formula, space group, case, functional, remark, result, expt.
Ga3Se2S, -, "two-dimensional structure, isotropic in-plane strain of +1.5%", PBE, -, "energy relative to the unstrained cell 3.286 meV/atom; mean in-plane stress, positive in tension 1.267 N/m", -
GeSi3, R3m, "+3% biaxial strain in the (0001) plane, other dimensions held", Tersoff (force field), -, lowest optical phonon at the zone centre (negative if imaginary) 139.7 cm⁻¹, -
tetragonal ordered InSb0.25As0.5P0.25, P-42m, -, PBE, -, bulk modulus 47 GPa, -
orthorhombic B4N3P, Pmm2, -, LDA, -, hole mass (harmonic mean over directions) 0.450 m_e, -
tetragonal Mn6CuAl, P4/mmm, -, MACE-MPA-0 (machine-learned potential), without LO-TO splitting, highest zone-center phonon frequency 275 cm⁻¹, -
Li6CdO4, P42/nmc, -, LDA (VWN), -, hole mass (harmonic mean over directions) 1.633 m_e, -
monoclinic MgCd4ZnTe6, Cm, -, PBE, -, hole mass (harmonic mean over directions) 0.195 m_e, -
rhombohedral ordered LiCl0.5I0.5, R-3m, "(10-10) biaxial strain, ε∥ = -3.6%, ε⊥ = 0", GW (G₀W₀@PBE), -, computed smallest direct gap 5.084 eV, -
rhombohedral PbSi4C3Ge2, R3m, under 2 GPa pressure, r2SCAN+rVV10, -, density of states within about 0.2 eV of the Fermi level 0.144 states/eV per atom, -
rhombohedral RbO3Br, R3m, using the CsO3Br cell parameters, HSE06, -, computed smallest direct gap 5.590 eV, -
tetragonal ordered Ba0.5Sr0.5HfO3, P4/mmm, (100)-plane biaxial strain: +1%, PBEsol, -, "energy relative to the unstrained cell 3.176 meV/atom; mean in-plane stress, positive in tension 3.803 GPa", -
CsCl-type YZn, -, -, PET-OMAD-S (machine-learned potential), -, shear modulus (Hill average) 30.21 GPa; Young's modulus (Hill average) 77.47 GPa; elastic constant C11 82.84 GPa; elastic constant C12 47.44 GPa; elastic constant C44 43.23 GPa; Poisson's ratio (Hill average) 0.282, "C11 99.7 GPa (single crystal, single-crystal measurement), C12 46.5 GPa (single crystal, single-crystal measurement), C44 47.3 GPa (single crystal, single-crystal measurement)"
Mg2Br3F, -, two-dimensional structure, rev-vdW-DF2, doubtful, electron affinity 4.06 eV, -
WSSe, P-3m1, -, PBE+D3(BJ), -, elastic constant C33 66.75 GPa; elastic constant C44 21.65 GPa; Poisson's ratio (Hill average) 0.197, -
monoclinic PbTe2O5, P2_1/c, -, PBEsol, doubtful, hole mass (harmonic mean over directions) 2.408 m_e, -
cubic Li3Cd, Fm-3m, using the Li3Au cell parameters, PBE+D4, -, density of states within about 0.2 eV of the Fermi level 0.389 states/eV per atom; mean Fermi velocity 8.619 10⁵ m/s; shear modulus (Hill average) 13.62 GPa; Young's modulus (Hill average) 37.14 GPa; elastic constant C11 50.80 GPa; elastic constant C12 42.60 GPa, -
FeSe2, P63/mmc, -, HSE06, -, computed band gap 0.00 eV, FeSe2 (Pnnm): band gap 0.9 eV
L11 CoPt, R-3m, magnetic ordering: ferromagnetic, MS2, -, density of states within about 0.4 eV of the Fermi level 0.617 states/eV per atom; spin polarisation near the Fermi level -25.53 %; largest spin moment on one atom 1.899 μB, "CoPt (P4/mmm): ordered moment 1.7 μB (powder, for Co, neutron diffraction)"
trigonal Au7Pd3Sn2Bi3, P3m1, -, rev-vdW-DF2, -, density of states within about 0.4 eV of the Fermi level 0.399 states/eV per atom, -
TiSiO4, Cmmm, +3% uniaxial strain along [001], PBEsol, -, computed band gap 1.04 eV, -
GeSn3Se4, Cm, at 2 GPa, rev-vdW-DF2, -, computed band gap 0.00 eV, -
trigonal Te, -, -, PBE, -, computed band gap 0.20 eV, band gap 0.33 eV (0 K)
hexagonal ordered Ge0.5Sn0.5O2, P-6m2, -, LAK, -, mean electron effective mass 0.36 electron masses, -
cubic Ru3Rh, Pm-3m, (110)-plane biaxial strain: +2%, PBE, -, lowest optical phonon at the zone centre (negative if imaginary) 67.55 cm⁻¹, -
rhombohedral BiAgSeTe, R3m, -, PET-OMat-S+D3(BJ) (machine-learned potential), -, formation energy -0.21 eV per atom, -
hexagonal HfSiC2, P6_3mc, -, PBE, -, hole mass (harmonic mean over directions) 1.351 m_e, -
rhombohedral Sn5Bi3, R3m, -, LDA, -, formation energy 0.02 eV per atom, -
tetragonal BiScO3, I4/mcm, -, MACE-MPA-0 (machine-learned potential), -, formation energy -2.39 eV per atom, -
tetragonal ordered Ba0.5Sr0.5TiO3, P4/mmm, -, LDA, -, mean electron effective mass 0.52 electron masses, -
rhombohedral Sb, R-3m, "uniaxial strain ∥ [1-100]: -2.25%, transverse dimensions constant", PBE, -, "energy relative to the unstrained cell 4.815 meV/atom; uniaxial stress, positive in tension -2.097 GPa", -
WMoS2Se2, P3m1, -3.6% biaxial strain in the (0001) plane, PBE+D3(BJ), doubtful: the gap is so narrow that the bands may be inverted, mean electron effective mass 0.60 electron masses, -
cubic Pd3Al7, Im-3m, -, PET-OMat-S (machine-learned potential), -, longitudinal speed of sound in a polycrystal 5.737 km/s; transverse speed of sound in a polycrystal 2.878 km/s; elastic Debye temperature 374.3 K, -